Calculated properties

According to DFT (r2SCAN), Ga3La4 (I-43d, cubic) has an average volume per atom of 30 Å3/atom. At the r2SCAN+rVV10 level, BaCs2SnTe4 (I-42m, tetragonal) shows an average volume per atom of 42 Å3/atom. According to rev-vdW-DF2, MgPo2 (P4_2/mnm, tetragonal) has an average volume per atom of 35 Å3/atom. At the DFT (r2SCAN) level, Bi4SrTe3 (Pm-3m, cubic) shows an average volume per atom of 35 Å3/atom. At the DFT (r2SCAN) level, CaGe2Ni2 (P-3m1, trigonal) shows an average volume per atom of 18 Å3/atom. According to r2SCAN+D4, IOSc (C2/m, monoclinic) has an average volume per atom of 23 Å3/atom. According to DFT (r2SCAN), Ge2Rh2Sr (I4/mmm, tetragonal) has an average volume per atom of 19 Å3/atom. According to DFT (r2SCAN), Br3Cl3Li4Na2 (P4mm, tetragonal) has an average volume per atom of 21 Å3/atom. According to r2SCAN+U, LiVPO4 (Pnma) has an average volume per atom of 10 Å3/atom. At the r2SCAN+rVV10 level, CsInSe2 (I-42d, tetragonal) shows an average volume per atom of 35 Å3/atom. According to rev-vdW-DF2, BrCl2Zr (Cmcm, orthorhombic) has an average volume per atom of 28 Å3/atom. At the r2SCAN+rVV10 level, ilmenite AgO3Sb shows an average volume per atom of 14 Å3/atom. As measured, AgO3Sb (Fd-3m) has a volume of 13.44 Å³/atom (298 K, diffraction). According to DFT (r2SCAN), MgNaO4P (I-4, tetragonal) has an average volume per atom of 14 Å3/atom. In experiments on MgNaO4P (P212121), the volume is 10.93 Å³/atom (293 K, diffraction). At the r2SCAN+rVV10 level, Na3HTe (P63/mmc) shows an average volume per atom of 21 Å3/atom. At the DFT (r2SCAN) level, Mg2FeH6 (Fm-3m) shows an average volume per atom of 7 Å3/atom. As measured, it has a volume of 7.38 Å³/atom (diffraction). According to r2SCAN+rVV10, CsI3Pb (Cmcm, orthorhombic) has an average volume per atom of 45 Å3/atom. In experiments on CsI3Pb (Pnma), the volume is 44.39 Å³/atom (293 K, diffraction).